Simulation summary

C49 titanium disilicide, (001) facet, 8.9 Å thick layer by DFT-PBEsol -> electron work function 4.6 eV; vs experimental value: TiSi2 (Fddd): work function 4.53 eV (photoemission in ultrahigh vacuum)
HfZrTi2N4 (space group I4/mmm), (100) surface, 6.6 Å film by DFT-PBEsol -> electron work function 2.5 eV
TiRuO₄ (space group Cmmm, orthorhombic), (010) facet, 10.0 Å thick layer by DFT-r2SCAN (remark: doubtful) -> electron work function 5.9 eV
IrCo₂Al (space group Immm, orthorhombic), (010) facet, 4.1 Å thick layer by DFT-PBE -> electron work function 4.8 eV
AgCoAl (space group I4mm, tetragonal), (110) facet, 12.2 Å thick layer by DFT-PBEsol -> electron work function 4.7 eV
TaGe2Sb (space group R3m), (11-20) surface, 7.3 Å film by DFT-r2SCAN -> electron work function 4.8 eV
YSc (space group P6̄m2, hexagonal), (112̄0) facet, 3.4 Å thick layer by DFT-PBEsol -> electron work function 2.8 eV
TiAl2 (space group I41/amd), (001) surface, 17.9 Å film by DFT-PBE -> electron work function 4.3 eV
TiGeSi (space group C2/c), (001) surface, 6.5 Å film by DFT-PBE -> electron work function 4.0 eV
cobaltous oxide, slab cut parallel to the (001) plane, around 12 angstroms thick, outermost cobalt swapped out for manganese by DFT-PBEsol -> electron work function 3.6 eV
tantalum disulphide, 2D sheet, +1% in-plane biaxial strain by WC -> electron work function 6.1 eV
Lu₄IrCuZn₂ (space group R3̄m, rhombohedral), (101̄0) facet, 6.9 Å thick layer by DFT-PBEsol -> electron work function 3.4 eV